Task: estimate the HSE06@PBE result for F6 K1 Sb1 in Fm-3m (+0.5% uniaxial strain along [001]).
Answer: calculated E_gap 7.83 eV

Task: estimate the LDA result for ordered Ga0.625Al0.375Se0.625S0.375 in P3m1 (at 6 GPa).
Answer: calculated E_gap 0.48 eV

Q: What does SCAN give for LiAgAlInS4 in I-4?
A: The calculated E_gap is 2.29 eV.

Task: estimate the HSE06 result for MgMoO4 in C2/c.
Answer: calculated E_gap 4.15 eV
Experiment gives MgMoO4 (C2/m) an optical gap of 4.97 eV (the energy at which the edge's Urbach tails converge, from 100 to 500 K, by optical absorption, on a single crystal).

Task: estimate the HSE06 result for ordered Ga0.2Al0.8P0.2As0.8 in R3m (+1.12% shear strain between [1-100] and [11-20]).
Answer: calculated E_gap 1.89 eV

Task: estimate the HSE06 result for Ba2 Ga2 O5 in Imma.
Answer: calculated E_gap 2.75 eV

Q: What does HISS give for C6Al2Cl10N2S4 in P-1?
A: The calculated E_gap is 1.68 eV.

Task: estimate the r2SCAN result for Ba2Ca2SbBiSe in I4mm.
Answer: calculated E_gap 0.80 eV

Q: What does HSE06+D3(BJ) give for Hf1 S6 Ti2 in P-31m?
A: The calculated E_gap is 1.03 eV.

Task: estimate the HSE06 result for Co4 Si5 Ta1 in P4/mmm.
Answer: calculated E_gap 0.00 eV

Q: What does r2SCAN give for C3H9Br2IS in C2/c?
A: The calculated E_gap is 2.59 eV.

Q: What does PBEsol+SOC give for PbNi2Cl6 in P-31m?
A: The calculated E_gap is 0.65 eV.

Task: estimate the sX-LDA result for O4 Pt1 Zn2 in Imma (Imma order with 46% unlike pairs).
Answer: calculated E_gap 1.45 eV

Q: What does HSE06 give for Cr2 Hf1 N5 Ti2 in R3m (-3.6% biaxial strain in the (10-10) plane, other dimensions held)?
A: The calculated E_gap is 0.00 eV.

Q: What does HSE06 give for Ag3 Cu1 S2 in I41/a?
A: The calculated E_gap is 2.01 eV.
In experiments on Ag3 Cu1 S2 (jalpaite, I41/amd), the optical gap is 1.05 eV (optical reflectance).

Task: estimate the PBEsol result for Co1 Ni3 Pt3 in Imm2.
Answer: calculated E_gap 0.00 eV

Q: What does LDA give for ordered ZnGa0.5In0.5 in Pmma (on the lattice of Zn2GaAl)?
A: The calculated E_gap is 0.00 eV.

Task: estimate the vdW-DF result for Nb1 Pt3 S8 in C2/m.
Answer: calculated E_gap 0.00 eV

Q: What does HSE06 give for Li2YScTe4 in P2/m?
A: The calculated E_gap is 1.27 eV.

Task: estimate the HSE06 result for Pr1 Rb1 Se2 in R-3m (at 1 GPa).
Answer: calculated E_gap 0.00 eV

Task: estimate the TASK result for CHN in I4mm.
Answer: calculated E_gap 8.22 eV

Task: estimate the r2SCAN result for Co3 Si1 in Pm-3m (no spin).
Answer: calculated E_gap 0.00 eV
Experimentally, Co3 Si1 (phase not stated) has a band gap of 0 eV (metallic, no gap).

Q: What does r2SCAN give for Ni3AgSb2Bi in Cm?
A: The calculated E_gap is 0.00 eV.

Task: estimate the r2SCAN+rVV10 result for Pt2Cu2Mn in R-3m (on the lattice of Pt2Cu2Al).
Answer: calculated E_gap 0.00 eV